Compound, Space group, System, Theory, Remark, Result, experiment
ordered In0.5Al0.25Ga0.25As0.75Sb0.25, Pm, -, LDA, -, density 5.319 g/cm³; mean distance to the nearest neighbour 2.523 Å; lattice constant a 7.292 Å; lattice constant b 4.186 Å; lattice constant c 7.301 Å; β of the conventional cell 109.5 °, -
2H-AlP, -, "(10-10) facet, 10.0 Å thin film", r2SCAN+rVV10, -, electron affinity 3.79 eV, -
AlGaO3, R3c, -, r²SCAN, -, calculated band gap 4.67 eV, "AlGaO3 (alloy, R-3c): band gap = 6.45 eV (film, XPS energy-loss onset)"
ordered Ta0.4Nb0.6N, Amm2, -, WC, doubtful: it includes the strain energy of another functional's geometry, formation energy -1.55 eV/atom, -
ordered W0.5Mo0.5Se2, C2/m, "point defect Bi_Mo, 1-in-4 replacement", PBE+D3(BJ), -, substitution energy 5.25 eV, -
ordered Sn0.75Ge0.25Se2, P-3m1, "2D slab, 1-layer", PET-OMat-S+D3(BJ) (machine-learned potential), -, formation energy -0.22 eV/atom, -
Rb4F2BrCl, P4/m, -, GGA-PBEsol, doubtful, hole mass (harmonic mean over directions) 1.282 m_e, -
PtSn2ZrSe8, P2/m, "2D slab, 2-layer slab", LDA, -, electron affinity 5.59 eV, -
ordered Sn0.375Si0.125Ge0.5, R3, -, r²SCAN, -, formation energy 0.22 eV/atom, -
AlGa2P3, P3m1, "(11-20) facet, 7.7 Å thin film", MS2, -, electron affinity 4.25 eV, -
ordered HfS0.75Se1.25, -, 2D slab, HSE, -, ionization potential 6.24 eV, -
TiNiCl6, R3, -, GGA-PBEsol, -, largest spin moment on one atom 1.386 μB, -
HfSnGe2, R3m, "(11-20) facet, 4.3 Å thin film", PET-OMAD-S (machine-learned potential), "doubtful: the cells may differ in a second way, such as a distortion that only some of them made, so their differences needn't come from the stated change", surface energy 0.56 J/m2, -
Mo2SeTe3, -, sheet, r²SCAN, doubtful, work function 4.53 eV, -
Sn3Co2Fe, Pmma, "point defect Ge_Sn (next to 2 Co and 4 Fe), 16.7% Ge-doped", GGA-PBEsol, -, density of states within about 0.4 eV of the Fermi level 0.877 states/eV per atom; spin polarisation near the Fermi level -25.50 %; net spin moment of the cell 3.05 μB; largest spin moment on one atom 1.613 μB, -
MoW2Si6, C222, "(001) facet, 19.8 Å thin film", GGA-PBEsol, -, work function 4.29 eV, -
ordered Cd0.75Zn0.25S0.5Se0.5, Pm, "point defect In_Cd (site 3 of 3), 1-in-12 replacement", WC, doubtful: it includes the strain energy of another functional's geometry, substitution energy 0.77 eV, -
monoclinic BiVO4, C2/c, -, HSE03, -, calculated band gap 1.61 eV, -
Sc2InN3, P-3m1, "(10-10) surface, 8.4 Å film", r²SCAN, -, ionization potential 3.73 eV, -
SiTiN2, R-3m, "point defect Mn_Ti, 1-in-7 replacement", optB88-vdW, -, density of states within about 0.4 eV of the Fermi level 0.257 states/eV per atom; spin polarisation near the Fermi level 10.01 %; net spin moment of the cell 3.159 μB; largest spin moment on one atom 3.305 μB, -
Pb3HgS4, Pm-3m, -, GGA-PBEsol, -, formation energy -0.40 eV/atom, -
ScGe2SbTe5, P3m1, "neutral point defect Te_Ge (site 1 of 2), 36-atom simulation cell", rev-vdW-DF2, -, mean outward shift of the defect site's first shell of neighbours 0.138 Å; largest shift of a host atom 0.168 Å, -
Nb2TaCN2, Immm, "neutral point defect V_Nb, 30-atom cell, μ_i = μ_i(pure element)", PET-OMat-S (machine-learned potential), -, formation energy 0.98 eV, -
rhombohedral graphite (C), -, "(0001) biaxial strain, ε_∥ = -0.75%", rev-vdW-DF2, -, lattice constant a 2.447 Å; lattice constant c 9.904 Å, "unstrained C (rhombohedral graphite, R-3m): a = 2.46, c = 10.061 Å (hexagonal axes, X-ray diffraction)"
CoTe2, -, "slab cut parallel to the (010) plane, ~9 Å thick, outermost Te replaced by Se", GGA-PBE, -, work function 5.00 eV, -
TaAs2, C2/m, -, r²SCAN, -, lattice constant a 9.370 Å; lattice constant b 3.419 Å; lattice constant c 7.803 Å; density 10.13 g/cm³; mean distance to the nearest neighbour 2.603 Å; β of the conventional cell 119.8 °, "a = 9.338, b = 3.385, c = 7.757 Å (monoclinic NbAs2-type, single crystal, 300 K, single-crystal X-ray diffraction, on the paper's own axes), density = 10.34 g/cm³ (NbAs2 type, X-ray density, X-ray diffraction)"
InGa4Sb5, Cm, "Zn substituting for Ga (site 3 of 4), 1 in 12", PBE+D3(BJ), doubtful: it includes the strain energy of another functional's geometry, substitution energy 0.38 eV, -
zincblende ZnS, -, -, MACE-MPA-0 (machine-learned potential), -, formation energy -0.82 eV/atom, "formation enthalpy = -205.98 kJ/mol (298 K, more stable of two crystalline forms)"
InAl2AsBi2, Cm, "(010) facet, 6.7 Å thin film", r²SCAN, -, electron affinity 4.47 eV, -
epsilon-In2S3, -, "(10-11) facet, 11.0 Å thin film", GGA-PBE, -, calculated smallest direct gap 0.889 eV, "bulk In2S3 (β, I41/amd): smallest direct gap = 2.0 eV (300 K, optical)"
Si3C2Ge, Imm2, "(100) surface, 4.7 Å film", GGA-PBEsol, -, density of states within about 0.2 eV of the Fermi level 0.545 states/eV per atom, -
CuAu6, R-3m, "neutral point defect Au_i, 28-atom simulation cell", GGA-PBE, -, largest shift of a host atom 1.931 Å, -